Simulation summary

rVV10 run on VNi2Te6 (space group C2/m) finished: atomic volume = 26.1 Å^3/atom
LAK run on tetragonal Sr2IrO4 (space group I4/mmm) (remark: doubtful: it includes the strain energy of another functional's geometry) finished: formation energy from the elements = -2.22 eV/atom
GAM run on tetragonal CSe2 (space group P4_2/mnm), initialized in the P41212 phase finished: theoretical bandgap = 1.78 eV
r2SCAN+D3(BJ) run on triclinic C6H6BIO2 (space group P-1) finished: atomic volume = 11.7 Å^3/atom; vs observed: volume 12.37 Å³/atom (193 K, diffraction)
SCAN run on fluorite-type FeSi2 finished: atomic volume = 12.7 Å^3/atom; vs observed: FeSi2 (P4/mmm): volume 12.47 Å³/atom (diffraction)
SCAN+rVV10 run on orthorhombic NbFeIrNi (space group Pmmm), ε_biax = -1.5% in the (001) plane finished: D(E) averaged from about 0.2 eV below to about 0.2 eV above EF = 0.408 states/eV per atom, Fermi-surface average of vF = 4.566 10⁵ m/s, near-EF spin polarization = -56.82 %, largest local magnetic moment (spin contribution) = 2.194 μB
r2SCAN+D3(BJ) run on triclinic C22H4F8O2 (space group P-1), 4 GPa finished: a = 4.844 Å, length of lattice vector b = 4.881 Å, unit-cell edge length c = 14.11 Å, volumetric mass density = 2.309 g cm⁻³, mean nearest-neighbor separation = 1.274 Å, distance from hydrogen to the closest atom in its first coordination shell = 1.074 Å; vs observed: C22H4F8O2 (P-1): a = 4.894, b = 5.627, c = 14.684 Å (single crystal, 296 K, single-crystal X-ray diffraction, on the paper's own axes)
PBEsol run on Pd3Ni3GeSi5 (space group P4mm) finished: formation energy from the elements = -0.50 eV/atom
LDA run on orthorhombic In2Al2PAs3 (space group Cmmm), 4 GPa finished: D(E) averaged from about 0.2 eV below to about 0.2 eV above EF = 0.458 states/eV per atom
rigid-ion Morse (force field) run on Mg4Zn3O7 (space group R-3m), at 2 GPa finished: atomic volume = 9.2 Å^3/atom
MS2 run on trigonal InMnGaH6 (space group P312) finished: formation energy from the elements = 0.16 eV/atom
MACE-MPA-0 (machine-learned potential) run on tetragonal LuAgP2 (space group P4/nmm) finished: formation energy from the elements = -0.69 eV/atom